Computed values

According to PBEsol+DMFT, half-Heusler NiSbY has a maximum PM-phase persistent d-shell moment of 0.019 μ_B and an instantaneous d-shell moment (maximum over sites) of 0.949 μ_B.
At the PBEsol+DMFT level, B₂FeInO₆ [R3̄] (-1% uniaxial strain parallel to [112̄0]) (remark: not the ground state) shows a theoretical band gap of 4.50 eV.
According to MS-B86bl, Mn3ZnC [Pm-3m] (+1.2% biaxial strain in the (110) plane) has a mean density of states in a window of roughly ±0.2 eV centred on E_F of 0.433 states/eV per atom, a DOS spin polarization near E_F of -12.20 %, a largest atomic spin magnetic moment of 3.313 μ_B, a ΔE vs. the undeformed cell of 2.225 meV/atom and an average in-plane stress (σ_xx + σ_yy)/2 (tensile > 0) of 2.825 GPa. In experiments on unstrained Mn3ZnC (Pm-3m), the ordered moment is 1.3 μB (powder, for Mn, 295 K, neutron diffraction).
According to r²SCAN, alpha-germanium telluride [R3m] (at 1.5 gigapascals) has a min. optical phonon freq. at Γ (imag. as negative) of 96.62 cm^-1 and a c-axis component of the lattice thermal conductivity tensor at 300 K of 2.911 W/m·K. As measured, GeTe (R3m) at ambient pressure has a thermal conductivity of 4.4 W/(m K).
According to PBEsol, tungsten diphosphide (WP₂) [C2/m] has a λ_e-ph of 0.330 and an electron mean free path λ (300 K) of 6.264 nm.
According to PBEsol, Cl₆InSeTl [I4̄] (-1.6% uniaxial strain parallel to [001]) has an orientationally averaged electronic relative permittivity ε_r,∞ of 5.168 and an isotropically averaged refractive index n(λ → ∞) of 2.273.
According to PBE0-1/3, Cu2ZnHfSe4 [I-4] has a theoretical band gap of 3.50 eV.
At the LDA level, iron monosilicide (FeSi) [P6/mmm] (lattice fixed to that of FeGe) shows a mean density of states in a window of roughly ±0.2 eV centred on E_F of 0.827 states/eV per atom, a DOS spin polarization near E_F of -64.06 % and a largest atomic spin magnetic moment of 1.176 μ_B.
According to r²SCAN, GaMgZn [I4mm] has a mass per unit volume of 4.987 g/cm³, an average nearest-neighbor distance of 2.786 Å, a cell length a of 3.393 Å, a c lattice constant of 9.220 Å and a Zn-site bond length averaged over the 14 nearest neighbours of 3.028 Å.
According to HSE06, Ir₂O₈PdPt [Immm] has an atomic volume of 10.5 Å³/atom.
At the PBEsol level, ordered Hf₀.₅Ti₀.₅Mo [Fm3̄m] shows a room-temperature resistivity of 25.1 μΩ·cm.
According to vdW-DF3-opt2, IrRbTe₂ [P6₃/mmc] has a hole effective mass (harmonic mean over directions) of 1.279 mₑ.
At the LDA level, GaO₃Sn [P3̄1m] (remark: doubtful: it includes the strain energy of another functional's geometry) shows a formation enthalpy of -1.85 eV atom⁻¹.
At the DD-r2SCANH level, Sr5MgS6 [C2/m] (+1.2% uniaxial strain along [010]) shows a theoretical band gap of 4.31 eV.
At the LDA level, AlCu₂Ti [Fm3̄m] (+1.5% uniaxial strain parallel to [110]) shows a mean density of states in a window of roughly ±0.2 eV centred on E_F of 0.409 states/eV per atom, an avg. Fermi velocity v_F of 5.083 10⁵ m/s, a ΔE vs. the undeformed cell of 1.572 meV/atom and an axial stress under uniaxial loading (tensile positive) of 2.680 GPa.
According to PBEsol, Lu5In [P4/mmm] (on the lattice of Y5In) has a mean density of states in a window of roughly ±0.2 eV centred on E_F of 1.302 states/eV per atom.
According to WC, D03 Fe₃Ga (at 4 gigapascals) has a mean density of states in a window of roughly ±0.2 eV centred on E_F of 0.927 states/eV per atom, an avg. Fermi velocity v_F of 2.468 10⁵ m/s, a DOS spin polarization near E_F of -44.17 % and a largest atomic spin magnetic moment of 2.422 μ_B. Measurements on Fe3Ga (Fm-3m) at ambient pressure find an ordered moment of 1.5 μB (for Fe, 298 K, site A).
At the PBEsol+D3 level, 2H-tin disulfide (strained +3.6% in shear between [0001] and [112̄0]) shows a ΔE vs. the undeformed cell of 1.476 meV/atom and a σ_shear of 0.630 GPa.
According to r²SCAN, Sb₂Sn₂Te₅ [Cm] has an atomic volume of 34.0 Å³/atom.
At the MACE-MPA-0 (machine-learned potential) level, CsInS₂ [I4̄m2] shows a G_Hill of 14.66 GPa, an isotropic Young's modulus in the Voigt–Reuss–Hill (VRH) scheme of 37.17 GPa, a second-order elastic constant C11 of 63.56 GPa, a second-order elastic constant C12 of 3.69 GPa, a second-order elastic constant C13 of 14.51 GPa and a second-order elastic constant C33 of 47.57 GPa.
At the r2SCAN+D3(BJ) level, K2PBr5 [I4mm] shows a theoretical smallest valence-to-conduction band gap at the same k-point of 2.797 eV.
According to r²SCAN, CuMgZn [Imma] has an atomic volume of 14.8 Å³/atom.
At the rev-vdW-DF2 level, cooperite (platinum(II) sulfide) (-1.5% [100] uniaxial strain, lateral dimensions fixed) shows a ΔE vs. the undeformed cell of 2.612 meV/atom and an axial stress under uniaxial loading (tensile positive) of -3.038 GPa.
According to LDA (VWN), ScWB2 [Amm2] has a mean density of states in a window of roughly ±0.2 eV centred on E_F of 0.353 states/eV per atom and an avg. Fermi velocity v_F of 4.638 10⁵ m/s.
According to MACE-MPA-0 (machine-learned potential), AgBa₂ [I4/mmm] has a G_Hill of 9.25 GPa, an isotropic Young's modulus in the Voigt–Reuss–Hill (VRH) scheme of 23.05 GPa, a second-order elastic constant C11 of 34.11 GPa, a second-order elastic constant C12 of 4.52 GPa, a second-order elastic constant C13 of 7.95 GPa and a second-order elastic constant C33 of 27.47 GPa.
At the SOGGA11 level, wurtzite boron phosphide (-3.6% uniaxial strain parallel to [0001]) shows a ΔE vs. the undeformed cell of 23.36 meV/atom and an axial stress under uniaxial loading (tensile positive) of -18.50 GPa.
According to PBEsol, AlGaN₅Sb₃ [R3m] (remark: doubtful: two programs disagree under PBEsol) has a formation enthalpy of 0.09 eV atom⁻¹.
According to rVV10, Zn2SCl2 [P-3m1] has a formation enthalpy of -1.00 eV atom⁻¹.
At the LDA level, CoCrPt₂ [P4/mmm] (remark: doubtful) shows a mean density of states in a window of roughly ±0.2 eV centred on E_F of 1.162 states/eV per atom, an avg. Fermi velocity v_F of 2.748 10⁵ m/s, a DOS spin polarization near E_F of 88.78 % and a largest atomic spin magnetic moment of 2.445 μ_B.
According to PET-OMat-S (machine-learned potential), N₂SeTh₂ [P3̄m1] has an atomic volume of 20.4 Å³/atom.
According to r²SCAN, Cd₃HgSe₃Te [P3m1] (lattice fixed to that of HgZn₃Se₃Te) has an average nearest-neighbor distance of 2.537 Å and a Cd-site bond length averaged over the 4 nearest neighbours of 2.535 Å.
According to r2SCAN+rVV10, Cu₂Ge₂STe₃ [R3m] (remark: doubtful) has a mean density of states in a window of roughly ±0.2 eV centred on E_F of 0.493 states/eV per atom.